DFT results

We ran DFT (PBEsol) on LiSe₂V in R3̄m, no. 166 (pressurized to 4 GPa) and found that its relative volume change is -6.038 %. When In4Ga2Sb3As3 in Cm is calculated with PBEsol+D3(BJ) (remark: doubtful: it includes the strain energy of another functional's geometry), the formation energy per atom is -0.06 eV/atom. When α-sodium aluminum dioxide (biaxial ε∥ = -2.4%, (0001) plane) is calculated with DFT (PBEsol) (remark: doubtful), the directionally averaged hole effective mass (harmonic mean) is 1.025 mₑ. We ran hybrid DFT (HSE06) on Al₂Ga₃InN₆ in P3m1, no. 156 and found that its computed electronic band gap is 2.02 eV. When Se (P3121) is measured, the shear modulus is 9 GPa, the Young's modulus is 23.4 GPa (hexagonal, isotropic average of single-crystal elastic constants, ultrasonics), the C11 is 19.8 GPa (at room temperature, on a single crystal), the C12 is 6.6 GPa (single crystal), the C13 is 26.2 GPa (hexagonal, single crystal, 300 K) and the C33 is 74.1 GPa. We ran PET-OMat-S+D3(BJ) (machine-learned potential) on elemental selenium in P3₁21, no. 152 and found that its GH is 14.79 GPa, its Young's modulus (Voigt–Reuss–Hill average) is 37.08 GPa, its elastic stiffness constant C11 is 34.61 GPa, its elastic stiffness constant C12 is 10.22 GPa, its elastic stiffness constant C13 is 22.34 GPa and its elastic stiffness constant C33 is 70.63 GPa. We ran DFT (PBE) on Al₂CuPt₂ in P3m1, no. 156 and found that its D(E) averaged from about 0.2 eV below to about 0.2 eV above EF is 0.455 states/eV per atom. We ran DFT (r2SCAN) on Cu₃GaN in Pm3̄m, no. 221 (pressurized to 2.5 GPa) and found that its a-axis length is 3.915 Å, its density is 7.595 g/cm^3, its nearest-neighbor distance averaged over all atoms is 2.119 Å, its d_min(N–first shell) is 1.957 Å, its longest N–neighbour distance in the first coordination sphere is 1.957 Å and its relative volume change is -1.778 %. We ran MACE-MPA-0+D3(BJ) (machine-learned potential) on AlIn₅N₄P₂ in Cm, no. 8 and found that its incompressibility is 102 GPa. When K4CrPtF12 in R-3m (+1% biaxial strain in the (0001) plane) is calculated with MACE-MPA-0 (machine-learned potential), the energy relative to the unstrained structure is 0.259 meV/atom and the mean in-plane stress (negative in compression) is 0.225 GPa. When C₄Si₃V in P3m1, no. 156 is calculated with MACE-MPA-0 (machine-learned potential), the minimum optical phonon frequency ω_min at the Γ point (imaginary modes negative) is 126.4 cm^-1. In experiments on unstrained TiO2 (anatase, I41/amd), the electron mass is 1 m_e (smallest effective mass, slightly oxygen-deficient). We ran DFT (LDA) on titanium(IV) oxide in P3₁21, no. 152 (ε_[0001] = +1%, uniaxial) and found that its CBM effective mass is 1.16 mₑ. We ran rVV10 on Ge₂Te₅V₂ in P3̄m1, no. 164 (P3̄m1 ordering, 29% unlike pairs) and found that its largest atomic spin magnetic moment is 2.030 Bohr magnetons. When Si₄Sn in R3m, no. 160 (biaxial ε∥ = +1.2%, (0001) plane) is calculated with hybrid DFT (HSE06), the computed electronic band gap is 0.69 eV. When B₂Ga₃InP₆ in P3m1, no. 156 is calculated with SCAN (remark: doubtful: it includes the strain energy of another functional's geometry), the formation energy per atom is -0.13 eV/atom. When ZnMn2Si2 in Pmma is calculated with DFT (PBE), the formation energy per atom is -0.20 eV/atom. We ran rVV10 on Ge2Y2Te5 in P-3m1 and found that its minimum optical phonon frequency ω_min at the Γ point (imaginary modes negative) is -43.86 cm^-1.